Relaxed structures from a DFT study of Pd on Li's site in LiTaO3 (R3c)

They can include metastable forms and reference structures, such as a clean host or a free molecule. Learned potentials proposed many of the starting structures, and made any amorphous part.

A periodic cell (Li15O48PdTa16, charge +1, atomic moments summing to 1.9 μB), relaxed in r2SCAN with forces of up to 0.45 eV/Å left:
80
Lattice="5.1374 -8.8982 0 -5.1374 -8.8982 0 -5.1374 -2.9661 -9.201" pbc="T T T"
Li -7.679 -16.296 -9.171
Li -2.579 -16.291 -9.164
Li -5.132 -11.892 -9.173
Pd 0.004 -11.862 -9.048
Ta -5.138 -14.833 -8.481
Ta -7.643 -10.345 -8.491
Ta -2.633 -10.342 -8.487
Ta -5.139 -6.007 -8.49
O -4.192 -19.45 -7.492
O -4.121 -16.146 -7.521
O -6.786 -15.052 -7.527
O -1.64 -15.03 -7.518
O -4.502 -13.288 -7.53
O -6.711 -11.699 -7.513
O -1.604 -11.7 -7.493
O -4.238 -10.574 -7.516
O -1.915 -8.858 -7.518
O -7.035 -8.835 -7.52
O -4.133 -7.281 -7.515
O -4.47 -4.435 -7.498
Li -2.589 -13.357 -6.888
Li 0.001 -8.872 -6.87
Li -2.539 -4.466 -6.873
Li -5.134 -8.895 -6.81
Ta -2.567 -16.312 -6.175
Ta -5.141 -11.869 -6.174
Ta -2.563 -7.421 -6.173
Ta 0.001 -11.866 -6.102
O -3.572 -17.637 -5.227
O -3.214 -14.772 -5.226
O -6.146 -13.196 -5.227
O -0.991 -13.198 -5.203
O -3.491 -12.069 -5.225
O -5.774 -10.33 -5.222
O -0.655 -10.331 -5.207
O -3.571 -8.736 -5.218
O -6.061 -7.622 -5.214
O -0.911 -7.62 -5.219
O -3.208 -5.881 -5.232
O -3.487 -3.157 -5.197
Li -5.137 -14.829 -4.609
Li -7.689 -10.363 -4.583
Li -2.581 -10.375 -4.583
Li -5.132 -5.946 -4.586
Ta -2.585 -13.357 -3.885
Ta -5.138 -8.9 -3.871
Ta 0.001 -8.881 -3.88
Ta -2.553 -4.456 -3.884
O -1.652 -18.008 -2.923
O -1.569 -14.657 -2.927
O -4.225 -13.544 -2.915
O 0.925 -13.544 -2.932
O -1.912 -11.819 -2.936
O -4.127 -10.221 -2.917
O 0.996 -10.226 -2.927
O -1.634 -9.104 -2.929
O -4.492 -7.362 -2.922
O 0.661 -7.363 -2.916
O -1.567 -5.785 -2.916
O -1.924 -2.927 -2.93
Li -2.531 -16.31 -2.277
Li -0.002 -11.871 -2.268
Li -2.574 -7.436 -2.293
Li -0.016 -2.94 -2.271
Ta 0.024 -14.789 -1.615
Ta -2.538 -10.424 -1.616
Ta 2.523 -10.39 -1.611
Ta 0.002 -5.935 -1.603
O -1.065 -16.09 -0.677
O -3.123 -8.83 -0.674
O -0.945 -1.77 -0.669
O -0.64 -13.284 -0.634
O -3.57 -11.698 -0.614
O 1.558 -11.712 -0.625
O -0.911 -10.594 -0.624
O 1.935 -8.852 -0.616
O -0.98 -7.253 -0.61
O -3.498 -6.14 -0.609
O 1.637 -6.117 -0.605
O -0.65 -4.417 -0.615

A periodic cell (Li15O48PdTa16, charge +3), relaxed in r2SCAN with forces of up to 0.15 eV/Å left:
80
Lattice="5.1374 -8.8982 0 -5.1374 -8.8982 0 -5.1374 -2.9661 -9.201" pbc="T T T"
Li -7.655 -16.26 -9.152
Li -2.64 -16.297 -9.154
Li -5.11 -11.934 -9.158
Pd 0.003 -11.866 -8.878
Ta -5.139 -14.83 -8.457
Ta -7.571 -10.35 -8.512
Ta -2.663 -10.282 -8.508
Ta -5.177 -6.069 -8.514
O -4.258 -19.519 -7.587
O -1.518 -11.727 -7.581
O -4.496 -4.346 -7.588
O -4.12 -16.148 -7.511
O -6.788 -15.048 -7.512
O -1.647 -15.046 -7.505
O -4.502 -13.285 -7.517
O -6.695 -11.698 -7.501
O -4.198 -10.582 -7.489
O -7.064 -8.866 -7.494
O -1.926 -8.842 -7.511
O -4.145 -7.246 -7.493
Li -5.152 -17.757 -6.9
Li -7.665 -13.35 -6.9
Li -2.593 -13.381 -6.901
Li -5.136 -8.897 -6.74
Ta -2.588 -16.32 -6.148
Ta -5.122 -11.883 -6.146
Ta -2.563 -7.396 -6.147
Ta 0 -11.868 -6.016
O -3.608 -17.654 -5.223
O -3.215 -14.784 -5.191
O -6.136 -13.188 -5.186
O -0.963 -13.23 -5.174
O -3.459 -12.093 -5.216
O -5.754 -10.335 -5.217
O -0.696 -10.346 -5.179
O -3.58 -8.714 -5.213
O -6.076 -7.638 -5.21
O -0.925 -7.618 -5.185
O -3.207 -5.843 -5.225
O -3.474 -3.12 -5.175
Li -5.138 -14.829 -4.638
Li -2.638 -10.368 -4.56
Li -7.658 -10.328 -4.561
Li -5.112 -5.997 -4.561
Ta -2.577 -13.387 -3.861
Ta -5.14 -8.899 -3.865
Ta -0.027 -8.875 -3.863
Ta -2.537 -4.438 -3.859
O -1.658 -18.02 -2.932
O -1.579 -14.676 -2.865
O -4.228 -13.547 -2.897
O 0.939 -13.545 -2.894
O -1.924 -11.834 -2.901
O -4.114 -10.219 -2.929
O 0.987 -10.211 -2.894
O -1.645 -9.091 -2.868
O 0.658 -7.36 -2.899
O -4.502 -7.348 -2.934
O -1.565 -5.785 -2.896
O -1.91 -2.923 -2.873
Li -2.536 -16.349 -2.316
Li -5.122 -11.818 -2.324
Li -2.614 -7.422 -2.323
Li 0 -11.864 -2.22
Ta 0.054 -14.79 -1.603
Ta -2.556 -10.454 -1.609
Ta 2.503 -10.358 -1.605
Ta 0.002 -5.936 -1.645
O -0.926 -16.23 -0.59
O -0.624 -13.31 -0.605
O -3.603 -11.712 -0.62
O 1.568 -11.682 -0.601
O -0.942 -10.597 -0.601
O -3.313 -8.877 -0.595
O 1.938 -8.816 -0.623
O -0.978 -7.287 -0.618
O -3.466 -6.161 -0.619
O 1.659 -6.105 -0.614
O -0.681 -4.408 -0.62
O -0.896 -1.589 -0.589

A periodic cell (Li15O48PdTa16, charge -1), relaxed in r2SCAN with forces of up to 0.18 eV/Å left:
80
Lattice="5.1374 -8.8982 0 -5.1374 -8.8982 0 -5.1374 -2.9661 -9.201" pbc="T T T"
Li -2.528 -16.251 -9.137
Li -5.179 -11.853 -9.139
Li -2.566 -7.475 -9.145
Ta -5.171 -14.817 -8.471
Ta -2.547 -10.408 -8.456
Ta -5.079 -5.829 -8.505
Ta -7.715 -10.339 -8.443
O -4.129 -16.121 -7.506
O -6.789 -15.026 -7.478
O -1.602 -15.037 -7.495
O -4.503 -13.286 -7.518
O -6.724 -11.694 -7.487
O -1.585 -11.723 -7.454
O -4.206 -10.586 -7.495
O -1.917 -8.859 -7.5
O -7.033 -8.82 -7.492
O -4.125 -7.251 -7.505
O -4.168 -19.437 -7.388
O -4.418 -4.499 -7.287
Li -5.13 -8.877 -6.909
Li -2.571 -13.355 -6.844
Li 0.004 -8.865 -6.825
Li -2.52 -4.44 -6.759
Ta -2.547 -16.285 -6.185
Ta -5.14 -11.852 -6.171
Ta 0.012 -11.859 -6.164
Ta -2.622 -7.418 -6.191
O -3.577 -17.604 -5.212
O -3.209 -14.76 -5.22
O -6.153 -13.18 -5.202
O -1.009 -13.168 -5.167
O -3.507 -12.068 -5.202
O -5.8 -10.32 -5.222
O -0.654 -10.324 -5.216
O -3.593 -8.734 -5.202
O -6.064 -7.612 -5.174
O -0.939 -7.607 -5.209
O -3.204 -5.896 -5.17
O -3.5 -3.157 -5.141
Li -0.008 -14.814 -4.563
Li 2.549 -10.357 -4.606
Li -2.567 -10.371 -4.524
Li 0.008 -5.913 -4.525
Ta -2.567 -13.341 -3.867
Ta -5.154 -8.907 -3.86
Ta -0.044 -8.864 -3.909
Ta -2.578 -4.455 -3.851
O -4.138 -10.305 -3.013
O -1.673 -9.153 -2.971
O -1.684 -18.012 -2.927
O -1.57 -14.667 -2.898
O -4.225 -13.561 -2.934
O 0.911 -13.552 -2.889
O -1.935 -11.816 -2.894
O 0.949 -10.231 -2.927
O -4.485 -7.372 -2.902
O 0.624 -7.374 -2.899
O -1.573 -5.769 -2.871
O -1.934 -2.919 -2.907
Li -2.544 -7.435 -2.35
Li -0.056 -11.862 -2.253
Li -0.042 -3.031 -2.308
Li 2.547 -7.389 -2.24
Ta -0.001 -14.817 -1.557
Ta -2.643 -10.404 -1.569
Ta 2.444 -10.384 -1.629
Ta 0.019 -5.914 -1.527
O -2.866 -8.637 -0.756
O -1.03 -16.12 -0.609
O -0.67 -13.306 -0.59
O -3.516 -11.863 -0.619
O 1.489 -11.714 -0.642
O -0.981 -10.598 -0.584
O 1.91 -8.847 -0.608
O 1.685 -6.145 -0.606
O -0.622 -4.391 -0.602
O -1.112 -1.843 -0.579
Pd -4.821 -9.238 -0.517
O -0.899 -7.172 -0.483
O -3.514 -6.087 -0.547

A periodic cell (Li15O48PdTa16, atomic moments summing to 1 μB), relaxed in r2SCAN with forces of up to 0.29 eV/Å left:
80
Lattice="5.1374 -8.8982 0 -5.1374 -8.8982 0 -5.1374 -2.9661 -9.201" pbc="T T T"
Li -5.169 -11.867 -9.168
Li -7.69 -7.412 -9.173
Li -2.563 -7.414 -9.179
Pd -10.161 -11.839 -9.144
Ta -5.136 -14.834 -8.495
Ta -7.755 -10.376 -8.46
Ta -2.607 -10.369 -8.503
Ta -5.133 -5.954 -8.492
O -4.121 -16.139 -7.521
O -6.783 -15.058 -7.531
O -1.623 -15.011 -7.506
O -4.5 -13.296 -7.537
O -6.723 -11.707 -7.522
O -1.561 -11.696 -7.525
O -4.225 -10.591 -7.528
O -1.913 -8.869 -7.527
O -7.036 -8.819 -7.544
O -4.128 -7.276 -7.529
O -4.426 -4.424 -7.498
O -4.09 -19.308 -7.22
Li -2.567 -13.345 -6.867
Li -5.143 -8.902 -6.88
Li -2.536 -4.474 -6.861
Li -0.013 -8.823 -6.814
Ta -2.549 -16.333 -6.201
Ta -5.152 -11.87 -6.194
Ta 0.015 -11.836 -6.157
Ta -2.578 -7.435 -6.192
O -3.558 -17.601 -5.191
O -3.202 -14.772 -5.243
O -6.142 -13.213 -5.239
O -1.006 -13.168 -5.231
O -3.505 -12.065 -5.232
O -5.786 -10.337 -5.232
O -0.674 -10.341 -5.186
O -3.574 -8.754 -5.229
O -6.049 -7.624 -5.217
O -0.912 -7.632 -5.239
O -3.21 -5.907 -5.23
O -3.495 -3.206 -5.193
Li -0.008 -14.818 -4.601
Li -2.577 -10.386 -4.587
Li 0.016 -5.946 -4.588
Li -2.577 -1.499 -4.613
Ta -2.587 -13.365 -3.915
Ta -5.142 -8.901 -3.881
Ta -0.005 -8.894 -3.889
Ta -2.556 -4.473 -3.894
O -1.556 -14.66 -2.956
O -1.931 -2.934 -2.966
O -1.648 -18.016 -2.92
O -4.213 -13.553 -2.929
O 0.925 -13.56 -2.934
O -1.909 -11.82 -2.945
O -4.134 -10.23 -2.925
O 0.987 -10.244 -2.945
O -1.644 -9.102 -2.943
O -4.483 -7.377 -2.919
O 0.654 -7.373 -2.917
O -1.564 -5.795 -2.911
Li -2.546 -16.301 -2.287
Li 0.003 -11.877 -2.289
Li -2.553 -7.443 -2.261
Li -0.032 -2.967 -2.267
Ta 0.011 -14.796 -1.619
Ta -2.534 -10.435 -1.64
Ta 2.523 -10.41 -1.618
Ta -0.009 -5.957 -1.579
O -1.075 -16.088 -0.704
O 1.528 -11.739 -0.652
O -3.039 -8.795 -0.715
O -1.009 -1.896 -0.686
O -0.66 -13.295 -0.637
O -3.564 -11.696 -0.623
O -0.915 -10.596 -0.63
O 1.931 -8.875 -0.616
O -0.977 -7.229 -0.579
O -3.513 -6.131 -0.592
O 1.655 -6.138 -0.619
O -0.618 -4.436 -0.596

A periodic cell (Li15O48PdTa16, charge +2, atomic moments summing to 0.9 μB), relaxed in r2SCAN with forces of up to 0.15 eV/Å left:
80
Lattice="5.1374 -8.8982 0 -5.1374 -8.8982 0 -5.1374 -2.9661 -9.201" pbc="T T T"
Li -7.664 -16.274 -9.155
Li -2.605 -16.291 -9.156
Li -5.119 -11.91 -9.161
Pd 0.022 -11.873 -8.938
Ta -5.138 -14.834 -8.462
Ta -7.602 -10.347 -8.505
Ta -2.647 -10.294 -8.513
Ta -5.134 -6.027 -8.456
O -4.236 -19.513 -7.574
O -1.513 -11.732 -7.603
O -4.123 -16.153 -7.51
O -6.785 -15.058 -7.509
O -1.645 -15.048 -7.504
O -4.503 -13.291 -7.513
O -6.704 -11.698 -7.506
O -4.205 -10.59 -7.496
O -7.054 -8.859 -7.497
O -1.916 -8.857 -7.5
O -4.137 -7.296 -7.495
O -4.464 -4.471 -7.434
Li -7.67 -13.37 -6.882
Li -2.583 -13.368 -6.916
Li -0.002 -8.884 -6.89
Li -5.134 -8.908 -6.759
Ta -2.58 -16.315 -6.153
Ta -5.135 -11.876 -6.157
Ta 0.01 -11.883 -6.063
Ta -2.561 -7.413 -6.148
O -3.591 -17.65 -5.219
O -3.227 -14.783 -5.201
O -6.141 -13.191 -5.198
O -0.996 -13.204 -5.189
O -3.475 -12.076 -5.217
O -5.764 -10.331 -5.215
O -0.669 -10.347 -5.198
O -3.574 -8.729 -5.202
O -6.073 -7.629 -5.204
O -0.919 -7.624 -5.19
O -3.2 -5.87 -5.21
O -3.477 -3.124 -5.173
Li -2.533 -19.239 -4.555
Li -5.145 -14.834 -4.623
Li -2.607 -10.375 -4.573
Li -5.123 -5.966 -4.571
Ta -2.594 -13.372 -3.875
Ta -5.137 -8.899 -3.859
Ta -0.01 -8.881 -3.863
Ta -2.551 -4.439 -3.864
O -1.652 -18.011 -2.918
O -1.573 -14.654 -2.909
O -4.237 -13.541 -2.898
O 0.925 -13.532 -2.919
O -1.926 -11.827 -2.909
O -4.124 -10.221 -2.913
O 0.997 -10.217 -2.901
O -1.64 -9.1 -2.882
O -4.501 -7.351 -2.921
O 0.653 -7.361 -2.9
O -1.576 -5.782 -2.893
O -1.912 -2.923 -2.884
Li -2.535 -16.319 -2.303
Li -2.601 -7.425 -2.312
Li -0.004 -2.925 -2.272
Li 0.008 -11.861 -2.24
Ta 0.028 -14.788 -1.601
Ta -2.545 -10.45 -1.608
Ta 2.524 -10.366 -1.593
Ta -0.017 -5.918 -1.62
O -1.046 -16.092 -0.653
O -0.628 -13.273 -0.625
O -3.582 -11.706 -0.596
O 1.572 -11.687 -0.599
O -0.932 -10.583 -0.599
O -3.273 -8.87 -0.62
O 1.932 -8.831 -0.618
O -0.995 -7.281 -0.622
O -3.487 -6.15 -0.608
O 1.627 -6.102 -0.594
O -0.663 -4.404 -0.603
O -0.897 -1.652 -0.612

A periodic cell (Li15O48PdTa16, charge +3), relaxed in r2SCAN with forces of up to 0.14 eV/Å left:
80
Lattice="5.1374 -8.8982 0 -5.1374 -8.8982 0 -5.1374 -2.9661 -9.201" pbc="T T T"
Li -5.158 -11.787 -9.176
Li -2.627 -7.467 -9.171
Li -7.627 -7.436 -9.176
Ta -5.136 -14.831 -8.448
Ta -7.759 -10.368 -8.446
Ta -2.558 -10.433 -8.446
Ta -5.104 -5.899 -8.444
O -4.161 -16.161 -7.468
O -6.777 -15.011 -7.471
O -1.639 -15.036 -7.526
O -4.47 -13.321 -7.471
O -6.705 -11.695 -7.526
O -4.223 -10.603 -7.502
O -1.927 -8.859 -7.527
O -7.068 -8.836 -7.506
O -4.117 -7.254 -7.505
O -4.193 -19.445 -7.417
O -1.612 -11.706 -7.418
O -4.465 -4.435 -7.428
Li -5.136 -8.895 -7.269
Li -2.518 -13.365 -6.854
Li -0.04 -8.934 -6.853
Li -2.578 -4.396 -6.859
Ta -2.623 -16.304 -6.214
Ta -5.122 -11.921 -6.217
Ta -0.001 -11.87 -6.206
Ta -2.529 -7.376 -6.216
O -3.513 -17.604 -5.153
O -3.211 -14.765 -5.218
O -6.153 -13.201 -5.217
O -1.039 -13.144 -5.177
O -3.55 -12.035 -5.151
O -5.87 -10.351 -5.207
O -0.583 -10.32 -5.182
O -3.518 -8.807 -5.211
O -0.911 -7.627 -5.21
O -6.026 -7.543 -5.209
O -3.215 -5.95 -5.158
O -3.512 -3.227 -5.173
Li 2.452 -10.451 -4.656
Li -2.447 -10.447 -4.665
Li -0.005 -14.694 -4.644
Li 0.003 -5.934 -4.507
Ta -5.138 -8.901 -4.24
Ta -2.598 -13.388 -3.886
Ta -0.022 -8.858 -3.885
Ta -2.521 -4.455 -3.89
O -1.556 -14.654 -2.884
O -4.218 -13.564 -2.895
O 0.919 -13.608 -2.91
O -1.961 -11.788 -2.915
O 1.047 -10.199 -2.908
O -1.633 -9.118 -2.877
O 0.639 -7.354 -2.902
O -1.553 -5.768 -2.893
O -1.942 -2.919 -2.886
O -1.528 -17.926 -2.762
O -4.256 -10.159 -2.763
O -4.484 -7.514 -2.761
Li 0 -11.862 -2.486
Li 2.516 -7.349 -2.25
Li -0.031 -3.044 -2.252
Li -2.485 -7.402 -2.248
Ta 0.016 -14.705 -1.566
Ta -2.47 -10.464 -1.569
Ta 2.453 -10.432 -1.567
Pd -5.136 -8.899 -1.489
Ta 0 -5.937 -1.548
O -0.947 -16.22 -0.614
O -0.698 -13.28 -0.57
O 1.57 -11.761 -0.572
O -3.535 -11.686 -0.568
O -0.881 -10.559 -0.566
O -3.293 -8.864 -0.618
O 1.924 -8.889 -0.574
O -1.049 -7.238 -0.603
O 1.655 -6.187 -0.6
O -3.526 -6.113 -0.565
O -0.604 -4.367 -0.608
O -0.897 -1.61 -0.611

A periodic cell (Li15O48PdTa16, charge -1), relaxed in r2SCAN with forces of up to 0.19 eV/Å left:
80
Lattice="5.1374 -8.8982 0 -5.1374 -8.8982 0 -5.1374 -2.9661 -9.201" pbc="T T T"
Li -2.549 -16.262 -9.152
Li -5.189 -11.872 -9.159
Li -2.556 -7.449 -9.156
Ta -5.166 -14.815 -8.493
Ta -2.56 -10.4 -8.47
Ta -5.107 -5.902 -8.476
Ta -7.703 -10.341 -8.444
O -4.121 -16.129 -7.526
O -6.795 -15.04 -7.511
O -1.618 -15.032 -7.495
O -4.502 -13.287 -7.539
O -6.706 -11.691 -7.497
O -1.596 -11.712 -7.474
O -4.211 -10.575 -7.508
O -1.921 -8.856 -7.509
O -7.02 -8.82 -7.511
O -4.143 -7.268 -7.508
O -4.175 -19.437 -7.443
O -4.442 -4.441 -7.442
Li -2.587 -13.349 -6.868
Li -5.133 -8.887 -6.809
Li 0.009 -8.867 -6.844
Li -2.541 -4.445 -6.824
Ta -2.555 -16.309 -6.176
Ta -5.136 -11.851 -6.178
Ta 0.005 -11.864 -6.208
Ta -2.594 -7.426 -6.183
O -3.589 -17.628 -5.233
O -3.208 -14.78 -5.222
O -6.137 -13.186 -5.219
O -0.985 -13.188 -5.209
O -3.477 -12.089 -5.245
O -5.774 -10.325 -5.219
O -0.652 -10.335 -5.235
O -3.593 -8.726 -5.209
O -6.066 -7.648 -5.186
O -0.931 -7.611 -5.22
O -3.209 -5.88 -5.217
O -3.494 -3.165 -5.207
Li -7.7 -10.367 -4.607
Li -2.588 -10.378 -4.577
Li -5.141 -5.955 -4.574
Li 0.005 -5.925 -4.533
Ta -2.555 -13.339 -3.888
Ta -0.033 -8.896 -3.902
Ta -2.579 -4.449 -3.886
Ta -5.137 -8.917 -3.801
O -4.096 -10.377 -3.095
O -1.729 -18.003 -2.989
O -1.677 -9.13 -2.974
O -4.448 -7.319 -2.976
O -1.936 -2.906 -2.952
O -1.552 -14.67 -2.935
O -4.203 -13.558 -2.937
O 0.924 -13.529 -2.904
O -1.902 -11.83 -2.916
O 0.949 -10.239 -2.926
O 0.632 -7.38 -2.922
O -1.559 -5.757 -2.911
Li -2.504 -7.408 -2.273
Li 2.548 -7.373 -2.268
Li -0.053 -3.041 -2.301
Li -0.037 -11.852 -2.238
Ta 0.013 -14.814 -1.589
Ta -2.641 -10.408 -1.608
Ta 2.488 -10.384 -1.625
Ta 0.023 -5.925 -1.557
Pd -4.93 -9.09 -0.842
O 1.508 -11.709 -0.65
O -2.878 -8.711 -0.699
O -1.077 -16.076 -0.647
O -0.65 -13.314 -0.61
O -3.546 -11.792 -0.613
O -0.965 -10.621 -0.617
O 1.916 -8.851 -0.618
O -3.487 -6.113 -0.592
O 1.668 -6.129 -0.614
O -0.634 -4.415 -0.611
O -1.068 -1.889 -0.626
O -0.923 -7.201 -0.549

A periodic cell (Li15O48PdTa16, charge -1), relaxed in r2SCAN with forces of up to 0.24 eV/Å left:
80
Lattice="5.1374 -8.8982 0 -5.1374 -8.8982 0 -5.1374 -2.9661 -9.201" pbc="T T T"
Li -2.56 -16.282 -9.154
Li -5.173 -11.881 -9.158
Li -2.545 -7.437 -9.158
Ta -5.154 -14.832 -8.493
Ta -2.588 -10.395 -8.452
Ta -5.126 -5.93 -8.456
Ta -7.714 -10.355 -8.445
O -4.194 -19.436 -7.453
O -4.122 -16.143 -7.52
O -6.794 -15.052 -7.523
O -1.636 -15.028 -7.491
O -4.51 -13.292 -7.53
O -6.718 -11.693 -7.483
O -1.612 -11.704 -7.463
O -4.24 -10.573 -7.502
O -1.929 -8.859 -7.496
O -7.03 -8.83 -7.507
O -4.144 -7.273 -7.5
O -4.462 -4.434 -7.468
Li -2.592 -13.355 -6.848
Li -5.139 -8.895 -6.811
Li -0.004 -8.873 -6.846
Li -2.552 -4.458 -6.842
Ta -2.561 -16.322 -6.168
Ta -5.143 -11.857 -6.167
Ta -0.002 -11.866 -6.211
Ta -2.584 -7.428 -6.17
O -3.583 -17.636 -5.223
O -3.213 -14.786 -5.217
O -6.138 -13.192 -5.215
O -0.994 -13.188 -5.219
O -3.485 -12.086 -5.229
O -5.767 -10.329 -5.203
O -0.649 -10.336 -5.224
O -3.585 -8.73 -5.204
O -6.068 -7.645 -5.195
O -0.926 -7.613 -5.215
O -3.206 -5.872 -5.23
O -3.498 -3.165 -5.213
Li -2.58 -10.387 -4.585
Li 2.575 -10.372 -4.58
Li -5.133 -5.944 -4.584
Li 0.002 -5.93 -4.54
Ta -2.556 -13.35 -3.886
Ta -0.019 -8.909 -3.891
Ta -2.582 -4.44 -3.885
Ta -5.135 -8.904 -3.798
O -1.741 -17.988 -2.999
O -4.096 -10.348 -3.048
O -1.668 -9.121 -2.961
O -4.414 -7.28 -3.037
O -1.933 -2.901 -2.951
O -1.547 -14.676 -2.944
O -4.199 -13.555 -2.919
O 0.925 -13.521 -2.907
O -1.889 -11.839 -2.919
O 0.961 -10.235 -2.912
O 0.629 -7.376 -2.918
O -1.569 -5.754 -2.91
Li -2.502 -7.406 -2.272
Li 2.534 -7.373 -2.268
Li -0.032 -3.02 -2.273
Li -0.01 -11.869 -2.235
Ta 0.031 -14.841 -1.599
Ta -2.599 -10.421 -1.614
Ta 2.526 -10.376 -1.605
Ta 0.003 -5.93 -1.556
Pd -5.04 -8.897 -0.929
O -2.918 -8.783 -0.656
O -1.152 -16.006 -0.642
O -0.619 -13.309 -0.619
O -3.57 -11.735 -0.606
O 1.54 -11.699 -0.627
O -0.937 -10.627 -0.624
O 1.91 -8.848 -0.608
O -0.952 -7.225 -0.568
O -3.471 -6.119 -0.6
O 1.627 -6.115 -0.587
O -0.647 -4.419 -0.598
O -1.009 -1.877 -0.638

A periodic cell (Li15O48PdTa16, atomic moments summing to 1 μB), relaxed in r2SCAN with forces of up to 0.24 eV/Å left:
80
Lattice="5.1374 -8.8982 0 -5.1374 -8.8982 0 -5.1374 -2.9661 -9.201" pbc="T T T"
Li -2.559 -16.265 -9.161
Li -2.562 -7.443 -9.151
Li -5.166 -11.843 -9.115
Ta -5.159 -14.829 -8.456
Ta -2.561 -10.394 -8.463
Ta -5.134 -5.968 -8.462
Ta -7.689 -10.322 -8.435
O -4.131 -16.138 -7.487
O -6.802 -15.037 -7.492
O -1.628 -15.038 -7.468
O -4.5 -13.299 -7.498
O -6.709 -11.685 -7.486
O -1.599 -11.703 -7.46
O -4.211 -10.59 -7.5
O -1.931 -8.851 -7.5
O -7.014 -8.808 -7.485
O -4.151 -7.281 -7.483
O -4.459 -4.413 -7.508
O -4.16 -19.43 -7.422
Li -2.569 -13.343 -6.853
Li -5.123 -8.913 -6.867
Li -0.005 -8.882 -6.853
Li -2.55 -4.438 -6.812
Ta -2.567 -16.305 -6.157
Ta -5.135 -11.856 -6.164
Ta -0.002 -11.852 -6.191
Ta -2.586 -7.426 -6.165
O -3.563 -17.633 -5.197
O -3.215 -14.765 -5.201
O -6.146 -13.182 -5.202
O -0.998 -13.176 -5.202
O -3.497 -12.054 -5.191
O -5.785 -10.322 -5.204
O -0.641 -10.318 -5.235
O -3.58 -8.736 -5.185
O -6.072 -7.6 -5.159
O -0.921 -7.608 -5.209
O -3.217 -5.893 -5.199
O -3.505 -3.192 -5.197
Li -2.557 -10.364 -4.554
Li -2.579 -1.501 -4.605
Li 0.001 -14.805 -4.543
Li -0.001 -5.905 -4.53
Ta -2.563 -13.346 -3.879
Ta -5.167 -8.886 -3.868
Ta -0.021 -8.883 -3.897
Ta -2.577 -4.456 -3.864
O -1.659 -9.139 -2.969
O -1.672 -18.01 -2.893
O -1.562 -14.65 -2.9
O 0.917 -13.562 -2.898
O -4.209 -13.542 -2.92
O -1.918 -11.798 -2.905
O -4.168 -10.225 -2.887
O 0.946 -10.248 -2.928
O -4.491 -7.373 -2.884
O 0.638 -7.372 -2.904
O -1.56 -5.771 -2.895
O -1.95 -2.915 -2.918
Li -0.024 -11.893 -2.258
Li -2.548 -7.43 -2.316
Li -0.049 -3.013 -2.303
Li 2.566 -7.385 -2.235
Ta 0.005 -14.812 -1.55
Ta -2.561 -10.422 -1.589
Ta 2.44 -10.386 -1.61
Ta 0.027 -5.931 -1.554
O -2.899 -8.666 -0.731
O -1.031 -16.119 -0.615
O -0.67 -13.3 -0.59
O -3.543 -11.762 -0.596
O 1.484 -11.728 -0.634
O -0.944 -10.586 -0.579
O 1.895 -8.842 -0.61
O -3.504 -6.09 -0.551
O 1.681 -6.127 -0.613
O -0.631 -4.394 -0.611
Pd -4.849 -9.252 -0.482
O -0.911 -7.182 -0.513
O -1.142 -1.845 -0.54
